First-principles data

NbWSe4 (P-6m2), +3.6% biaxial strain in the (0001) plane, other dimensions held; PBE+D3(BJ); mean nearest-neighbor separation: 2.589 Å; shortest center-to-vertex distance in the Se coordination polyhedron: 2.574 Å; longest center-to-vertex distance in the Se coordination polyhedron: 2.604 Å
tetragonal Cu₂BaSe₂ (I4/mmm); PBEsol (remark: doubtful: it includes the strain energy of another functional's geometry); enthalpy of formation: -0.9 eV atom⁻¹
monoclinic Sn₂OF₂ (C2/m); rev-vdW-DF2; unit-cell edge length a: 9.210 Å; unit cell dimension b: 7.906 Å; unit cell dimension c: 5.180 Å; density: 5.183 g/cm3; mean nearest-neighbor separation: 2.136 Å; conventional unit cell angle β: 98.06 deg [expt.: a = 9.296, b = 8.076, c = 5.074 Å (diffraction structure determination, on the paper's own axes), density = 5.11 g/cm³ (single crystal, measured density)]
Mo2SeS3, sheet; PBE; calculated smallest direct gap: 1.754 eV
orthorhombic MoNb₃O₈ (Cmmm), -3% isotropic strain within the (100) plane; r2SCAN; density of electronic states g(E) within roughly 0.4 eV on either side of the Fermi level: 0.251 states/eV per atom; DOS spin polarization near EF: -15.96 %; largest local spin magnetic moment μ_spin: 1.892 μ_B; elastic strain energy: 44.31 meV/atom; ⟨σ∥⟩ (tension positive): -21.04 GPa
In4Ga3P6As (Cm); HSE06; calculated energy gap: 1.6 eV
Ni2GeSi (P21/m), -1% uniaxial strain along [010]; PBE; longest center-to-vertex distance in the Si coordination polyhedron: 2.407 Å; mean transverse normal strain: 0.390 %
beta-bismuth(I) iodide (C2/m), uniaxial strain ∥ [100]: +3%; PBE+D3(BJ); average volume per atom: 40 Å³ per atom [expt.: unstrained BiI (C2/m): volume = 39.78 Å³/atom (diffraction)]